DFT results

| Formula | Space group | System | Functional | Remark | Result | measured |
|---|---|---|---|---|---|---|
| LiNiVO4 | No. 91 | temperature: 300 | Boltzmann equation in the hybrid HSE06 | without scattering by spins | orientation-averaged phonon thermal conductivity at 300 K calculated with the HSE06 hybrid functional 4.5 W/mK; smallest eigenvalue of κ_lat (HSE06, phonon BTE, T = 300 K) 4.49 W/mK; κL,max/κL,min at 300 K (HSE06, BTE) 1.01 | - |
| Zn2NiSeO6 | R3 | temperature: 300 | Boltzmann equation in the hybrid HSE06 | without scattering by spins | orientation-averaged phonon thermal conductivity at 300 K calculated with the HSE06 hybrid functional 4.87 W/mK; smallest eigenvalue of κ_lat (HSE06, phonon BTE, T = 300 K) 3.57 W/mK; κL,max/κL,min at 300 K (HSE06, BTE) 1.55 | - |
| Cd2ZnTe2Se | Cm | temperature: 300 | Boltzmann equation in the hybrid HSE06 | - | orientation-averaged phonon thermal conductivity at 300 K calculated with the HSE06 hybrid functional 5.53 W/mK; smallest eigenvalue of κ_lat (HSE06, phonon BTE, T = 300 K) 5.10 W/mK; κL,max/κL,min at 300 K (HSE06, BTE) 1.14; average phonon linewidth-to-frequency ratio at 300 K from the Boltzmann transport equation with HSE06 1.78 %; κC/(κP + κC) at 300 K (phonon BTE, HSE06) 1.24 % | - |
| LaInS3 | No. 62 | temperature: 300 | Boltzmann equation in the hybrid HSE06 | - | orientation-averaged phonon thermal conductivity at 300 K calculated with the HSE06 hybrid functional 1.73 W/mK; smallest eigenvalue of κ_lat (HSE06, phonon BTE, T = 300 K) 1.53 W/mK; κL,max/κL,min at 300 K (HSE06, BTE) 1.35; average phonon linewidth-to-frequency ratio at 300 K from the Boltzmann transport equation with HSE06 3.57 %; κC/(κP + κC) at 300 K (phonon BTE, HSE06) 15.85 % | - |
| MgZn4Te5 | I-4 | temperature: 300 | Boltzmann equation in the hybrid HSE06 | - | orientation-averaged phonon thermal conductivity at 300 K calculated with the HSE06 hybrid functional 14.09 W/mK; smallest eigenvalue of κ_lat (HSE06, phonon BTE, T = 300 K) 14.04 W/mK; κL,max/κL,min at 300 K (HSE06, BTE) 1.00; average phonon linewidth-to-frequency ratio at 300 K from the Boltzmann transport equation with HSE06 1.01 %; κC/(κP + κC) at 300 K (phonon BTE, HSE06) 0.85 % | - |
| chalcopyrite AgAlS2 | I-42d | temperature: 300 | Boltzmann equation in the hybrid HSE06 | - | orientation-averaged phonon thermal conductivity at 300 K calculated with the HSE06 hybrid functional 1.43 W/mK; smallest eigenvalue of κ_lat (HSE06, phonon BTE, T = 300 K) 1.34 W/mK; κL,max/κL,min at 300 K (HSE06, BTE) 1.10; average phonon linewidth-to-frequency ratio at 300 K from the Boltzmann transport equation with HSE06 4.20 %; κC/(κP + κC) at 300 K (phonon BTE, HSE06) 11.79 % | - |
| corundum-type Rh2O3 | - | temperature: 300 | Boltzmann equation in the hybrid HSE06 | - | orientation-averaged phonon thermal conductivity at 300 K calculated with the HSE06 hybrid functional 82.72 W/mK; smallest eigenvalue of κ_lat (HSE06, phonon BTE, T = 300 K) 81.02 W/mK; κL,max/κL,min at 300 K (HSE06, BTE) 1.06; mean fractional phonon linewidth ⟨Γ/ω⟩ at T = 300 K from HSE06 0.4 %; κC/(κP + κC) at 300 K (phonon BTE, HSE06) 0.24 % | - |
| Gd3ScO6 | No. 148 | temperature: 300 | Boltzmann equation in the hybrid HSE06 | without scattering by spins | orientation-averaged phonon thermal conductivity at 300 K calculated with the HSE06 hybrid functional 9.61 W/mK; smallest eigenvalue of κ_lat (HSE06, phonon BTE, T = 300 K) 8.81 W/mK; κL,max/κL,min at 300 K (HSE06, BTE) 1.14 | - |
| VSiO3 | No. 148 | temperature: 300 | Boltzmann equation in the hybrid HSE06 | without scattering by spins | orientation-averaged phonon thermal conductivity at 300 K calculated with the HSE06 hybrid functional 32.8 W/mK; smallest eigenvalue of κ_lat (HSE06, phonon BTE, T = 300 K) 31.65 W/mK; κL,max/κL,min at 300 K (HSE06, BTE) 1.05 | - |
| tetragonal Y2Ge2O7 | - | temperature: 300 | Boltzmann equation in the hybrid HSE06 | - | orientation-averaged phonon thermal conductivity at 300 K calculated with the HSE06 hybrid functional 4.66 W/mK; smallest eigenvalue of κ_lat (HSE06, phonon BTE, T = 300 K) 4.49 W/mK; κL,max/κL,min at 300 K (HSE06, BTE) 1.12; average phonon linewidth-to-frequency ratio at 300 K from the Boltzmann transport equation with HSE06 1.90 %; κC/(κP + κC) at 300 K (phonon BTE, HSE06) 13.49 % | - |
| Mg4HgS5 | Cmc21 | temperature: 300 | Boltzmann equation in the hybrid HSE06 | - | orientation-averaged phonon thermal conductivity at 300 K calculated with the HSE06 hybrid functional 4.3 W/mK; smallest eigenvalue of κ_lat (HSE06, phonon BTE, T = 300 K) 2.80 W/mK; κL,max/κL,min at 300 K (HSE06, BTE) 2.15; average phonon linewidth-to-frequency ratio at 300 K from the Boltzmann transport equation with HSE06 1.51 %; κC/(κP + κC) at 300 K (phonon BTE, HSE06) 7.18 % | - |
| Y4CuTe3 | No. 166 | temperature: 300 | Boltzmann equation in the hybrid HSE06 | without scattering by electrons; metallic, and in good metals electrons carry most of the heat; the lattice part leaves out scattering by electrons, so may be too high | orientation-averaged phonon thermal conductivity at 300 K calculated with the HSE06 hybrid functional 5.2 W/mK; smallest eigenvalue of κ_lat (HSE06, phonon BTE, T = 300 K) 5.12 W/mK; κL,max/κL,min at 300 K (HSE06, BTE) 1.05 | - |
| α-Sr3(PO4)2 | No. 166 | temperature: 300 | Boltzmann equation in the hybrid HSE06 | - | orientation-averaged phonon thermal conductivity at 300 K calculated with the HSE06 hybrid functional 1.5 W/mK; smallest eigenvalue of κ_lat (HSE06, phonon BTE, T = 300 K) 1.39 W/mK; κL,max/κL,min at 300 K (HSE06, BTE) 1.24; average phonon linewidth-to-frequency ratio at 300 K from the Boltzmann transport equation with HSE06 5.46 %; κC/(κP + κC) at 300 K (phonon BTE, HSE06) 27.06 % | - |
| AgMg2AlS4 | No. 31 | temperature: 300 | Boltzmann equation in the hybrid HSE06 | - | orientation-averaged phonon thermal conductivity at 300 K calculated with the HSE06 hybrid functional 2.98 W/mK; smallest eigenvalue of κ_lat (HSE06, phonon BTE, T = 300 K) 2.67 W/mK; κL,max/κL,min at 300 K (HSE06, BTE) 1.18; average phonon linewidth-to-frequency ratio at 300 K from the Boltzmann transport equation with HSE06 2.37 %; κC/(κP + κC) at 300 K (phonon BTE, HSE06) 6.87 % | - |
| AgCdGaTe3 | No. 9 | temperature: 300 | Boltzmann equation in the hybrid HSE06 | - | orientation-averaged phonon thermal conductivity at 300 K calculated with the HSE06 hybrid functional 2 W/mK; smallest eigenvalue of κ_lat (HSE06, phonon BTE, T = 300 K) 1.89 W/mK; κL,max/κL,min at 300 K (HSE06, BTE) 1.10; average phonon linewidth-to-frequency ratio at 300 K from the Boltzmann transport equation with HSE06 3.30 %; κC/(κP + κC) at 300 K (phonon BTE, HSE06) 5.00 % | - |
| CdZnAlSbTe2 | No. 8 | temperature: 300 | Boltzmann equation in the hybrid HSE06 | - | orientation-averaged phonon thermal conductivity at 300 K calculated with the HSE06 hybrid functional 6.46 W/mK; smallest eigenvalue of κ_lat (HSE06, phonon BTE, T = 300 K) 6.11 W/mK; κL,max/κL,min at 300 K (HSE06, BTE) 1.14; average phonon linewidth-to-frequency ratio at 300 K from the Boltzmann transport equation with HSE06 1.41 %; κC/(κP + κC) at 300 K (phonon BTE, HSE06) 0.70 % | - |
| ZnInAsTe | No. 31 | temperature: 300 | Boltzmann equation in the hybrid HSE06 | - | orientation-averaged phonon thermal conductivity at 300 K calculated with the HSE06 hybrid functional 11.32 W/mK; smallest eigenvalue of κ_lat (HSE06, phonon BTE, T = 300 K) 10.40 W/mK; κL,max/κL,min at 300 K (HSE06, BTE) 1.22; average phonon linewidth-to-frequency ratio at 300 K from the Boltzmann transport equation with HSE06 1.26 %; κC/(κP + κC) at 300 K (phonon BTE, HSE06) 0.77 % | - |
| ZnMnSi2O6 | No. 14 | temperature: 300 | Boltzmann equation in the hybrid HSE06 | without scattering by spins | orientation-averaged phonon thermal conductivity at 300 K calculated with the HSE06 hybrid functional 2.77 W/mK; smallest eigenvalue of κ_lat (HSE06, phonon BTE, T = 300 K) 1.80 W/mK; κL,max/κL,min at 300 K (HSE06, BTE) 2.59 | - |
| Zn2SnGeN4 | No. 7 | temperature: 300 | Boltzmann equation in the hybrid HSE06 | - | orientation-averaged phonon thermal conductivity at 300 K calculated with the HSE06 hybrid functional 45.2 W/mK; smallest eigenvalue of κ_lat (HSE06, phonon BTE, T = 300 K) 43.56 W/mK; κL,max/κL,min at 300 K (HSE06, BTE) 1.11; average phonon linewidth-to-frequency ratio at 300 K from the Boltzmann transport equation with HSE06 0.69 %; κC/(κP + κC) at 300 K (phonon BTE, HSE06) 0.36 % | - |
| ZnAlON | No. 29 | temperature: 300 | Boltzmann equation in the hybrid HSE06 | - | orientation-averaged phonon thermal conductivity at 300 K calculated with the HSE06 hybrid functional 28.67 W/mK; smallest eigenvalue of κ_lat (HSE06, phonon BTE, T = 300 K) 24.72 W/mK; κL,max/κL,min at 300 K (HSE06, BTE) 1.31; average phonon linewidth-to-frequency ratio at 300 K from the Boltzmann transport equation with HSE06 0.82 %; κC/(κP + κC) at 300 K (phonon BTE, HSE06) 0.78 % | - |
| LiSnP | No. 186 | temperature: 300 | Boltzmann equation in the hybrid HSE06 | - | orientation-averaged phonon thermal conductivity at 300 K calculated with the HSE06 hybrid functional 7.21 W/mK; smallest eigenvalue of κ_lat (HSE06, phonon BTE, T = 300 K) 3.59 W/mK; κL,max/κL,min at 300 K (HSE06, BTE) 2.51; average phonon linewidth-to-frequency ratio at 300 K from the Boltzmann transport equation with HSE06 2.79 %; κC/(κP + κC) at 300 K (phonon BTE, HSE06) 1.65 % | - |
| Mg4VO5 | No. 12 | temperature: 300 | Boltzmann equation in the hybrid HSE06 | without scattering by spins | orientation-averaged phonon thermal conductivity at 300 K calculated with the HSE06 hybrid functional 27.04 W/mK; smallest eigenvalue of κ_lat (HSE06, phonon BTE, T = 300 K) 20.40 W/mK; κL,max/κL,min at 300 K (HSE06, BTE) 1.64 | - |
| ZnBeO2 | No. 33 | temperature: 300 | Boltzmann equation in the hybrid HSE06 | - | orientation-averaged phonon thermal conductivity at 300 K calculated with the HSE06 hybrid functional 22.7 W/mK; smallest eigenvalue of κ_lat (HSE06, phonon BTE, T = 300 K) 20.35 W/mK; κL,max/κL,min at 300 K (HSE06, BTE) 1.18; average phonon linewidth-to-frequency ratio at 300 K from the Boltzmann transport equation with HSE06 0.90 %; κC/(κP + κC) at 300 K (phonon BTE, HSE06) 2.00 % | - |
| La2SnO5 | Pnma | temperature: 300 | Boltzmann equation in the hybrid HSE06 | - | orientation-averaged phonon thermal conductivity at 300 K calculated with the HSE06 hybrid functional 5.1 W/mK; smallest eigenvalue of κ_lat (HSE06, phonon BTE, T = 300 K) 3.58 W/mK; κL,max/κL,min at 300 K (HSE06, BTE) 2.20; average phonon linewidth-to-frequency ratio at 300 K from the Boltzmann transport equation with HSE06 2.60 %; κC/(κP + κC) at 300 K (phonon BTE, HSE06) 8.71 % | - |
| chalcopyrite CdSnP2 | I-42d | temperature: 300 | Boltzmann equation in the hybrid HSE06 | - | orientation-averaged phonon thermal conductivity at 300 K calculated with the HSE06 hybrid functional 19.7 W/mK; smallest eigenvalue of κ_lat (HSE06, phonon BTE, T = 300 K) 19.34 W/mK; κL,max/κL,min at 300 K (HSE06, BTE) 1.06; mean fractional phonon linewidth ⟨Γ/ω⟩ at T = 300 K from HSE06 0.5 %; κC/(κP + κC) at 300 K (phonon BTE, HSE06) 0.64 % | thermal conductivity = 14 W/(m K) (chalcopyrite, 300 K) |
| zinc blende ZnTe | - | temperature: 300 | Boltzmann equation in the hybrid HSE06 | - | orientation-averaged phonon thermal conductivity at 300 K calculated with the HSE06 hybrid functional 17.32 W/mK; smallest eigenvalue of κ_lat (HSE06, phonon BTE, T = 300 K) 17.32 W/mK; κL,max/κL,min at 300 K (HSE06, BTE) 1.00; average phonon linewidth-to-frequency ratio at 300 K from the Boltzmann transport equation with HSE06 0.99 %; κC/(κP + κC) at 300 K (phonon BTE, HSE06) 0.68 % | thermal conductivity = 0.18 W/(cm K), or 18 W/(m K) (cubic, 300 K) |
| CaAl2O4 | P21 | temperature: 300 | Boltzmann equation in the hybrid HSE06 | - | orientation-averaged phonon thermal conductivity at 300 K calculated with the HSE06 hybrid functional 2.33 W/mK; smallest eigenvalue of κ_lat (HSE06, phonon BTE, T = 300 K) 2.16 W/mK; average phonon linewidth-to-frequency ratio at 300 K from the Boltzmann transport equation with HSE06 3.05 %; κC/(κP + κC) at 300 K (phonon BTE, HSE06) 31.38 % | - |
| monoclinic VO2 | No. 14 | temperature: 300 | Boltzmann equation in the hybrid HSE06 | without scattering by spins | orientation-averaged phonon thermal conductivity at 300 K calculated with the HSE06 hybrid functional 6.23 W/mK; smallest eigenvalue of κ_lat (HSE06, phonon BTE, T = 300 K) 5.78 W/mK; κL,max/κL,min at 300 K (HSE06, BTE) 1.22 | thermal conductivity = 3.5 W/(m K) (polycrystal, 99% dense, 295 K, laser flash) |
| Y3InO6 | No. 206 | temperature: 300 | Boltzmann equation in the hybrid HSE06 | - | orientation-averaged phonon thermal conductivity at 300 K calculated with the HSE06 hybrid functional 8.72 W/mK; smallest eigenvalue of κ_lat (HSE06, phonon BTE, T = 300 K) 8.72 W/mK; κL,max/κL,min at 300 K (HSE06, BTE) 1.00; average phonon linewidth-to-frequency ratio at 300 K from the Boltzmann transport equation with HSE06 1.89 %; κC/(κP + κC) at 300 K (phonon BTE, HSE06) 8.91 % | - |
| Ga3AlP4 | P-43m | temperature: 300 | Boltzmann equation in the hybrid HSE06 | - | orientation-averaged phonon thermal conductivity at 300 K calculated with the HSE06 hybrid functional 62.93 W/mK; smallest eigenvalue of κ_lat (HSE06, phonon BTE, T = 300 K) 62.93 W/mK; κL,max/κL,min at 300 K (HSE06, BTE) 1.00; average phonon linewidth-to-frequency ratio at 300 K from the Boltzmann transport equation with HSE06 0.56 %; κC/(κP + κC) at 300 K (phonon BTE, HSE06) 0.34 % | - |
| CaMgSiO4 olivine | - | temperature: 300 | Boltzmann equation in the hybrid HSE06 | - | orientation-averaged phonon thermal conductivity at 300 K calculated with the HSE06 hybrid functional 5.96 W/mK; smallest eigenvalue of κ_lat (HSE06, phonon BTE, T = 300 K) 4.43 W/mK; κL,max/κL,min at 300 K (HSE06, BTE) 1.52; average phonon linewidth-to-frequency ratio at 300 K from the Boltzmann transport equation with HSE06 1.74 %; κC/(κP + κC) at 300 K (phonon BTE, HSE06) 7.37 % | thermal conductivity = 3.19 W/(m K) (monticellite, 298 K) |
| LaCoN3 | P21/c | temperature: 300 | Boltzmann equation in the hybrid HSE06 | without scattering by spins | orientation-averaged phonon thermal conductivity at 300 K calculated with the HSE06 hybrid functional 2.83 W/mK; smallest eigenvalue of κ_lat (HSE06, phonon BTE, T = 300 K) 2.17 W/mK; κL,max/κL,min at 300 K (HSE06, BTE) 1.91 | - |